When SnGe$_{7}$ in Cm (+1% equibiaxial strain in (001)) is calculated with GFN1-xTB (tight binding), the volume is 25 Å^3/atom. We ran PET-OMAD-S (machine-learned potential) on Ba2BiTaO6 in R-3 and found that its volume is 16 Å^3/atom. We ran optB88-vdW on WMoS$_{4}$ in P-6m2 (under uniaxial strain of -2% in the [11-20] direction) and found that its volume is 18 Å^3/atom. When YCd4PO4 in P4/mmm (+2.4% biaxial strain in the (001) plane) is calculated with LDA, the volume is 16 Å^3/atom. When beta-tin is calculated with GFN1-xTB (tight binding), the volume is 22 Å^3/atom. Experimentally, it has a volume of 27.06 Å³/atom (298 K, diffraction). We ran GFN1-xTB (tight binding) on InGa$_{4}$P$_{5}$ in Imm2 and found that its volume is 23 Å^3/atom. When Hf$_{4}$WSi$_{5}$ in R-3m is calculated with PBEsol, the volume is 18 Å^3/atom. When NaVO$_{2}$ in R-3m is calculated with SevenNet-l3i5 (machine-learned potential) (remark: not the ground state), the volume is 11 Å^3/atom. We ran r2SCAN on cubic barium titanate and found that its volume is 13 Å^3/atom. Experiment gives it a volume of 12.86 Å³/atom (diffraction). We ran PET-OMAD-S (machine-learned potential) on Bi$_{2}$ScAlO$_{6}$ in P4/mmm (at p = 1.5 GPa) and found that its volume is 12 Å^3/atom. We ran r2SCAN on AuCu3-type YSn$_{3}$ in Pm-3m (under uniaxial strain of -2.4% in the [111] direction) and found that its volume is 26 Å^3/atom. We ran MACE-MPA-0 (machine-learned potential) on TiMoCo$_{6}$ in P-6m2 (+1.2% equibiaxial strain in (0001)) and found that its volume is 12 Å^3/atom. When CaMn$_{2}$B$_{2}$O$_{6}$ in I4/mcm is calculated with PBE+U, the volume is 13 Å^3/atom. We ran PBEsol on EuIn2As2 in P63/mmc (+1% uniaxial strain along [1-100]) and found that its volume is 27 Å^3/atom. Experimentally, unstrained EuIn2As2 (P63/mmc) has a volume of 27.42 Å³/atom (90 K, diffraction). We ran PET-MAD-S 1.6+D3(BJ) (machine-learned potential) on copper(I) bromide in P6$_{3}$/mmc and found that its volume is 21 Å^3/atom. When CuBr (F-43m) is measured, the volume is 23.09 Å³/atom (diffraction). When TaNbO$_{5}$ in Cmmm is calculated with PBE, the volume is 19 Å^3/atom. We ran MACE-MPA-0 (machine-learned potential) on WTeO$_{6}$ in P4/mmm and found that its volume is 14 Å^3/atom. When BaNi$_{2}$P$_{2}$ in I4/mmm (+1% equibiaxial strain in (001)) is calculated with PBE, the volume is 19 Å^3/atom. We ran rev-vdW-DF2 on SnMoTe$_{4}$ in P-6m2 and found that its volume is 28 Å^3/atom. When HfZrGe$_{2}$O$_{8}$ in Pm is calculated with PBE, the volume is 12 Å^3/atom. We ran PBEsol on RuBiFe$_{2}$O$_{6}$ in R3 (remark: doubtful) and found that its volume is 11 Å^3/atom. We ran PET-OMat-S (machine-learned potential) on MgZnSiGeO$_{6}$ in R3 (under uniaxial strain of +1% in the [0001] direction) and found that its volume is 10 Å^3/atom. When B3 zinc oxide is calculated with RPBE, the volume is 13 Å^3/atom. In experiments on ZnO (P63mc), the volume is 11.90 Å³/atom (293 K, diffraction). When WAsBi in Pmn2$_{1}$ is calculated with PET-OMAD-S (machine-learned potential), the volume is 22 Å^3/atom. We ran PBEsol on Hg$_{2}$AsI in R3m and found that its volume is 33 Å^3/atom. When cadmium metastannate in C2/m is calculated with PBEsol, the volume is 14 Å^3/atom. We ran MACE-MPA-0 (machine-learned potential) on Ge$_{2}$CO$_{6}$ in C222 and found that its volume is 13 Å^3/atom. When Sr2PtTeO6 in I4/m is calculated with PBE, the volume is 14 Å^3/atom. When T-lanthanum cuprate in I4/mmm (under uniaxial strain of -1% in the [001] direction) is calculated with PBEsol, the volume is 13 Å^3/atom. In the lab, unstrained La2CuO4 (Cmce) shows a volume of 13.63 Å³/atom (diffraction). When orthorhombic niobium oxyphosphate (under uniaxial strain of -1% in the [100] direction) is calculated with PBEsol, the volume is 15 Å^3/atom. Experimentally, unstrained NbPO5 (Pnma) has a volume of 14.25 Å³/atom (diffraction). When ZrO2 in P42/nmc (-2% biaxial strain in the (110) plane) is calculated with PET-OMAD-S (machine-learned potential), the volume is 11 Å^3/atom. In experiments on unstrained ZrO2 (P42/nmc), the volume is 11.16 Å³/atom (diffraction). When PbSiGe$_{2}$ in P-4m2 (+1% equibiaxial strain in (001)) is calculated with r2SCAN, the volume is 26 Å^3/atom.